First-principles data

[r2SCAN+rVV10] 2H-WSe2 [P63/mmc, #194]: E_f = -0.6 eV/atom [measured: formation enthalpy = -185.3 kJ/mol, or -0.6402 eV/atom (298 K)]
[rev-vdW-DF2] NaSmP2S6 [P21/c, #14] (remark: 4f levels left out): calculated band-gap energy = 2.7 eV
[DFT (PBEsol)] zinc blende CuF: E_f = -0.7 eV/atom
[B3LYP] beta-SrCN2: volume per atom = 18 Å3/atom [measured: volume = 17.12 Å³/atom (293 K, diffraction)]
[r2SCAN+U] tenorite (CuO) (remark: in its own antiferromagnetic order): net spin moment = 0.0 Bohr magnetons per atom
[vdW-DF-cx] hcp Gd [P63/mmc]: volume per atom = 31 Å3/atom [measured: volume = 33.05 Å³/atom (106 K, diffraction)]
[PBE+U] monoclinic perovskite BiMnO3 [C2/c, #15]: spin moment per Mn atom = 3.48 Bohr magnetons [measured: BiMnO3 (monoclinic perovskite, C2): ordered moment = 3.2 μB (for Mn, 20 K, neutron powder diffraction)]
[rev-vdW-DF2] RbY(TeO3)2 [Pnma, #62]: volume per atom = 18 Å3/atom [measured: volume = 17.90 Å³/atom (298 K, diffraction)]
[optB86b-vdW] defect chalcopyrite HgGa2S4 [I-4, #82]: volume per atom = 23 Å3/atom [measured: volume = 22.21 Å³/atom (diffraction)]
[PBE0] CoP [Pnma]: unit cell dimension a = 5.020 angstrom, b-axis lattice constant = 3.213 angstrom, c-axis lattice parameter = 5.484 angstrom [measured: a = 5.6 Å (oP8, on the paper's own axes)]
[B3LYP] NaCl-type CaTe: elastic tensor component C33 = 76.7 GPa, elastic tensor component C44 = 20.8 GPa, elastic tensor component C66 = 20.8 GPa
[DFT (PBE)] 6H-B phase of Ba3NiSb2O9: spin moment per Ni atom = 1.47 Bohr magnetons
[hybrid DFT (HSE06)] Sr2CuO2Cl2 [I4/mmm], on the r2SCAN+D4 structure (remark: on the structure from r²SCAN+D4): electronic contribution to the dielectric constant = 3.77 [measured: electronic permittivity = 3.8 (quoted experimental value)]
[MS2] rhombohedral SbI3: unit cell dimension a = 7.541 angstrom, c-axis lattice parameter = 21.697 angstrom [measured: a = 7.466, c = 20.89 Å (BiI3 type, rhombohedral, hexagonal axes)]
[optB86b-vdW] inyoite (CaB3O3(OH)5·4H2O) (remark: it relaxed far from the starting structure): unit cell dimension a = 8.339 angstrom, b-axis lattice constant = 11.357 angstrom, c-axis lattice parameter = 10.907 angstrom, unit cell parameter beta = 113.22 °
[revPBE] Pd2Ga [Pnma, #62]: volume per atom = 15 Å3/atom [measured: volume = 14.54 Å³/atom (diffraction)]